Simulation summary

formula & symmetry & system & functional & result & measured \\
\hline
MAX-phase Nb$_{2}$GeC & - & - & DFT-r2SCAN & total magnetic moment per atom 0.00 μB per atom & - \\
GeS$_{2}$ & Pmc2$_{1}$, #26 & - & r²SCAN+rVV10 & atomic volume 23.0 Å³/atom & GeS2 (I-42d): volume 22.88 Å³/atom (diffraction) \\
LaB$_{2}$C$_{2}$ & I4/mcm, #140 & - & DFT-r2SCAN & crystal density 5.28 g cm⁻³; energy above the convex hull of competing phases -85 meV atom⁻¹; cohesive energy of the solid 6.82 eV/atom; DOS(E$_{F}$) 0.15 per eV per atom & - \\
KNa2Nb3O9 & P3c1 & - & DFT-r2SCAN & high-frequency dielectric constant 4.90 & - \\
WGaGe2 & P42/mnm & - & DFT-r2SCAN & E$_{f}$ 0.13 eV/atom & - \\
Ba$_{3}$KF$_{6}$ & R$\bar{3}$m, #166 & - & rev-vdW-DF2 & total magnetic moment per atom 0.00 μB per atom & - \\
NaIrS2 & P-3m1 & - & DFT-PBE & atomic volume 18.4 Å³/atom & - \\
Ba2Si & Pnma & - & DFT-HSE06 & calculated VBM–CBM gap 0.28 eV & - \\
Zr$_{3}$SiO$_{8}$ & I$\bar{4}$2m, #121 & - & DFT-r2SCAN & K$_{0}$ 228 GPa & - \\
ZnCN2 & P42/mmc & - & DFT-PBEsol & crystal density 3.42 g cm⁻³ & - \\
CoP$_{2}$ & P2$_{1}$/c, #14 & - & DFT-HSE06 & calculated VBM–CBM gap 0.77 eV & band gap 0.34 eV (powder, temperature dependence of resistivity) \\
Tl2YSbS4 & P2/c & - & DFT-r2SCAN & largest principal effective mass of holes 0.54 mₑ; hole density-of-states effective mass 0.42 mₑ; splitting between the top two valence bands at the VBM 0.63 eV; smallest separation ΔE$_{min}$ to the next band for near-edge hole states 0.49 eV; m*$_{max}$ (electrons and holes, all directions) 0.69 mₑ & - \\
half-Heusler SnAlLi & F$\bar{4}$3m, #216 & - & DFT-r2SCAN & E$_{f}$ -0.23 eV/atom & - \\
Zn$_{2}$Nb$_{7}$Y & P4/mmm, #123 & - & DFT-r2SCAN & crystal density 7.85 g cm⁻³; energy above the convex hull of competing phases 69 meV atom⁻¹; cohesive energy of the solid 5.26 eV/atom; DOS(E$_{F}$) 1.24 per eV per atom & - \\
NbLiCl$_{6}$ & R$\bar{3}$, #148 & temperature: 600, doping: 21 & a relaxation time of 10 fs in r²SCAN with spin-orbit coupling & (S²σ)_max for electron doping (CRTA, τ = 10 fs, T = 600 K) 17.9 μW/(cm K²); power factor S²σ at optimal hole doping at 600 K for a relaxation time of 10 fs 24.4 μW/(cm K²) & - \\
Sn$_{3}$Cu$_{2}$Mg$_{3}$ & Imm2, #44 & - & DFT-r2SCAN & hyperbolic window width ΔE 0.00 eV; chroma in the L*a*b* color space 33; lightness index L* 68; a* (CIE 1976 L*a*b*) 31; b* -11; minimum principal-axis plasma energy ħω_p,min 5.36 eV & - \\
fluorite-type Ga$_{2}$Pt & - & compare: mixture & DFT-PBE & bandgap (GGA-PBE) 0.00 eV & band gap 0 eV (CaF2 type, a metal, no gap) \\
In$_{3}$La & Pm$\bar{3}$m, #221 & - & DFT-r2SCAN & atomic volume 27.1 Å³/atom & - \\
SrK$_{2}$Cl$_{4}$ & I$\bar{4}$2d, #122 & - & r²SCAN+rVV10 & E$_{f}$ -2.56 eV/atom & - \\
PbHgMg & F$\bar{4}$3m, #216 & - & DFT-r2SCAN & total magnetic moment per atom 0.00 μB per atom & - \\
CaMgTi2O6 & R-3 & - & DD-r²SCANH & calculated VBM–CBM gap 6.19 eV & - \\
Rb2TlF3 & I4/mmm & - & r²SCAN+rVV10 & atomic volume 21.5 Å³/atom & - \\
RaB$_{2}$S$_{4}$ & I4, #79 & - & r²SCAN+rVV10 & atomic volume 21.3 Å³/atom & - \\
Al$_{2}$Y$_{2}$Ca & Cmmm, #65 & - & DFT-r2SCAN & highest Γ-point phonon frequency without LO–TO splitting 334 cm-1; wavenumber of the softest optical phonon 108 cm-1; Ca vibrational wavenumber (in phase with its own images) 128 cm-1 & - \\